As measured, bulk ZrO2 (monoclinic, P21/c) has a smallest direct gap of 5.3 eV (electron energy loss spectroscopy). With HSE06@PBE, we obtain for the (110) surface plane of anatase-type zirconium(IV) oxide (8.5 Å film) a calculated E_g (direct) of 5.617 eV.
Calculations on the (100) surface plane of In₂AlSb₃ [I4̄m2] (9.2 Å film) with PBEsol+D3(BJ) yield a calculated E_g (direct) of 0.860 eV.
Experimentally, MgGeN2 (Pna21) has a band gap of 4.28 eV (film, optical transmittance). With DFT (PBE), we obtain for the (112̄0) surface plane of magnesium germanium nitride [P3m1] (6.5 Å film) a calculated E_g (direct) of 1.043 eV.
Calculations on the (100) surface plane of ordered SrHf₀.₅Zr₀.₅O₃ [I4/m] (11.5 Å film) with HSE06 hybrid DFT yield a calculated E_g (direct) of 5.322 eV.
In the lab, bulk W0.5Mo0.5Se2 (alloy, P63/mmc) shows a smallest direct gap of 1.6 eV (80 K, reflectance). Calculations on a free-standing 2D crystal of ordered W₀.₅Mo₀.₅Se₂ [Cm] (2 layers) with PBE0@PBE yield a calculated E_g (direct) of 2.581 eV.
Calculations on Ag4WO4 [I4/mmm] with HSE06@PBE yield a calculated E_g (direct) of 1.184 eV.
Calculations on the (112̄0) surface plane of ordered Cs₀.₅Na₀.₅F [R3̄m] (5.7 Å film) with HSEsol yield a calculated E_g (direct) of 5.599 eV.
As measured, CsI (Pm-3m) has a band gap of 6.2 eV. Calculations on CsCl-type caesium iodide [Pm3̄m] with HSE06 hybrid DFT yield a calculated E_g (direct) of 4.777 eV.
Calculations on a sheet of 3R-MoS2 [R3m] (5 layers) with r²SCAN+rVV10 yield a calculated E_g (direct) of 1.562 eV.
Experimentally, bulk HfSe2 (1T, P-3m1) has a smallest direct gap of 2.02 eV (reflectivity). With HSE06 hybrid DFT, we obtain for a free-standing 2D crystal of CdI2-type hafnium(IV) selenide (4 layers) a calculated E_g (direct) of 2.159 eV.
Calculations on the (11-20) surface of KO3Br [R3m] (8.9 Å film) with HSE06 hybrid DFT yield a calculated E_g (direct) of 5.859 eV.
Experiment gives bulk ZnS (2H, P63mc) a band gap of 3.91 eV (2 K, gap at Gamma). Calculations on the (101̄0) surface plane of wurtzite zinc monosulfide (9.8 Å film) with HSE06@PBE yield a calculated E_g (direct) of 3.466 eV.
Measurements on Al0.5In0.5N (alloy, wurtzite, P63mc) find an optical gap of 2.56 eV (film, sputtered on sapphire, degenerate n-type 10^20-10^21 cm-3, Burstein-Moss shifted). Calculations on the (100) surface of InAlN2 [Pna21] (8.6 Å film) with DFT (PBE) yield a calculated E_g (direct) of 1.123 eV.
Calculations on zinc-blende Si₀.₅Ge₀.₅ [F4̄3m] with HSE06@PBE yield a calculated E_g (direct) of 2.501 eV.
With RPBE, we obtain for the (112̄0) surface plane of Ga₂AlPSb₂ [P3m1] (6.3 Å film) a calculated E_g (direct) of 0.305 eV.
Calculations on the (110) surface of YAuPb [F-43m] (4.8 Å film) with DFT (PBE) yield a calculated E_g (direct) of 0.601 eV.